Calculated properties

Crystal  Symmetry  System  Functional  Remark  Result  experiment
Ca3Se2Te  P-3m1  -  PBEsol  -  atomic volume 27 Å³ per atom  -
ordered Mg2Ta0.5Nb0.5N3  Cm  +2.4% biaxial strain in the (100) plane, other dimensions held  r²SCAN  -  softest optical mode frequency at q = 0 (negative if unstable) 153.3 cm^-1; one-third of the trace of the high-frequency dielectric tensor 5.055; n_avg (long-wavelength limit, mean over directions) 2.248  -
ordered Cd1.5Hg0.5MnTe3  P3m1  -  WC  not the ground state  net magnetic moment μ 0.8 Bohr magnetons per atom  -
In2Al2PSb3  R3m  -  PBEsol  -  C44 22.86 GPa; Poisson's ratio from the Hill-averaged bulk and shear moduli 0.287; empirical Vickers hardness estimate 3.923 GPa; longitudinal acoustic velocity (polycrystalline average) 4.262 km s⁻¹; polycrystalline transverse sound velocity 2.328 km s⁻¹; elastic-constant Debye temperature TD 250.3 K  -
Ni6Ge2Si  P-62m  -2% biaxial strain in the (0001) plane  PBEsol  -  calculated electronic band gap 0.0 eV  -
CSe2  C2221  -  r²SCAN  -  ρ 4.483 g/cm³; ⟨dNN⟩ 1.994 Å; cell parameter a 5.156 Å; unit-cell parameter b 9.979 Å; lattice parameter c 9.789 Å; mean distance d_avg of the 4 nearest atoms from the C site 2.012 Å  -
ordered Mg0.5Zn0.5Se0.5S0.5  P1  -1.2% biaxial strain in the (001) plane  LDA  -  atomic volume 21 Å³ per atom  -
Mo5Ta  Cmmm  at 15 GPa  r²SCAN+D3(BJ)-ATM  -  electronic DOS in a window of about ±0.2 eV centered on the Fermi energy 0.457 states/eV per atom  -
Ga2CdO4  P-42m  -  GFN1-xTB (tight binding)  without LO-TO splitting  highest phonon wavenumber at q = 0 (without LO–TO splitting) 542 cm^-1  -
BiLuSr2O6  C2/m  -  r²SCAN+D3(BJ)-ATM  -  one-third of the trace of the high-frequency dielectric tensor 4.362; n_avg (long-wavelength limit, mean over directions) 2.088  -
Al3Ga3P4As2  P3m1  -  WC  -  reciprocal of the direction-averaged inverse hole effective mass 0.244 m₀  -
AuRhSc2  P4/mmm  -  r²SCAN+rVV10  -  atomic volume 18 Å³ per atom  -
ordered WSi0.75Ge1.25  Imm2  -  r²SCAN+SOC  -  electronic DOS in a window of about ±0.4 eV centered on the Fermi energy 0.175 states/eV per atom  -
AlBa2SbO6  Fm-3m  -  HISS+SOC  doubtful  reciprocal of the direction-averaged inverse hole effective mass 0.976 m₀  -
ordered AlAs0.75Sb0.25  Pmm2  -  r²SCAN+rVV10  -  reciprocal of the direction-averaged inverse hole effective mass 0.358 m₀  -
AgAlSeS  P3m1  -  SevenNet-0 (machine-learned potential)  -  formation energy from the elements -0.6 eV per atom  -
ordered HfSe1.5Te0.5  P3m1  -2.25% uniaxial strain along [1-100], other dimensions held  rVV10  without LO-TO splitting  highest phonon wavenumber at q = 0 (without LO–TO splitting) 215 cm^-1  -
NaK2SbS2Se2  Fmm2  -  r²SCAN  -  average nearest-neighbor distance around K (CN = 6) 3.382 Å  -
SnZnF6  R-3  +3% biaxial strain in the (0001) plane  PBEsol  -  atomic volume 14 Å³ per atom  unstrained SnZnF6 (R-3): volume 13.55 Å³/atom (diffraction)
ordered In0.5Al0.25Ga0.25Se  C2  -  PBEsol  -  formation energy from the elements -0.6 eV per atom  -
Co2Mo  Immm  +3% biaxial strain in the (001) plane, other dimensions held  r²SCAN  -  ⟨dNN⟩ 2.555 Å; smallest first-neighbour distance of cobalt 2.555 Å; longest center-to-vertex distance in the Co coordination polyhedron 2.674 Å  -
ordered Cd0.25Zn0.5Hg0.25Se0.25Te0.75  Cm  +2% biaxial strain in the (001) plane  BEEF-vdW  -  atomic volume 33 Å³ per atom  -
Ag2In2SeS3  C2  +0.5% biaxial strain in the (001) plane  PBEsol  -  strain-induced change in total energy 0.236 meV atom⁻¹; avg. in-plane stress (+ = tension) 0.306 GPa  -
4H-SnS2  -  +2.25% shear strain between [1-100] and [0001]  rev-vdW-DF2  -  strain-induced change in total energy 0.368 meV atom⁻¹; shear stress component 0.226 GPa  -